formula & space group & case & method & remark & result & measured \\
\hline
Ta$_3$B$_2$S & P6$_3$/mmc & - & HSE & - & density of states within about 0.4 eV of the Fermi level 0.277 states/eV per atom & - \\
CaYC$_4$ & Cmmm & under uniaxial strain of +3% in the [001] direction & GGA-PBEsol & - & lowest optical phonon at the zone centre (negative if imaginary) 91.64 cm⁻¹ & - \\
SrMgNH & R3m & - & GGA-PBEsol & doubtful & hole mass (harmonic mean over directions) 1.756 m_e & - \\
wurtz-stannite ZnAg$_2$SiS$_4$ & - & - & GGA-PBEsol & - & formation energy -0.5 eV/atom & - \\
VGa$_3$ & I4/mmm & - & AM05 & - & density of states within about 0.2 eV of the Fermi level 0.261 states/eV per atom; mean Fermi velocity 2.250 10⁵ m/s & - \\
NbCu4 & I4/m & - & r²SCAN & - & volume 13 Å³/atom & - \\
scheelite-type ScVO4 & I41/a & -0.75% biaxial strain in the (001) plane & r2SCAN+D3(BJ) & - & calculated band gap 2.8 eV & unstrained ScVO4 (I41/amd): optical gap 3.49 eV (77 K, lowest band of the luminescence excitation spectrum) \\
GeC$_2$O$_4$ & C2/c & - & rVV10 & without LO-TO splitting & highest zone-center phonon 1591 cm-1 & - \\
ilmenite-type ZnSnO3 & R-3 & - & GAM & - & volume 12 Å³/atom & - \\
Mg$_3$Sc$_2$Ru & P4/mmm & - & LDA & - & formation energy -0.3 eV/atom & - \\
PdAuAgIn & I-4m2 & -2.4% biaxial strain in the (100) plane & r²SCAN & - & lowest optical phonon at the zone centre (negative if imaginary) 94.28 cm⁻¹ & - \\
Be2Hg2STe3 & Pmm2 & -3% biaxial strain in the (001) plane & evGW0@r2SCAN & - & calculated band gap 1.0 eV & - \\
CrRh$_2$Sn & I4/mmm & under uniaxial strain of +1% in the [110] direction & r²SCAN & - & mean transverse strain -0.272 % & - \\
Ti4S5O & C2 & - & GGA-PBEsol & - & transverse speed of sound in a polycrystal 4.007 km/s; elastic Debye temperature 526.3 K & - \\
CsKAgSb & P2$_1$/m & (001) in-plane biaxial strain of -3.6%, no out-of-plane cell relaxation & HSE & - & lowest optical phonon at the zone centre (negative if imaginary) 47.65 cm⁻¹ & - \\
ordered In$_{0.25}$Al$_{0.5}$Ga$_{0.25}$As$_{0.25}$P$_{0.75}$ & Pm & - & HSE & - & calculated smallest direct gap 1.986 eV & - \\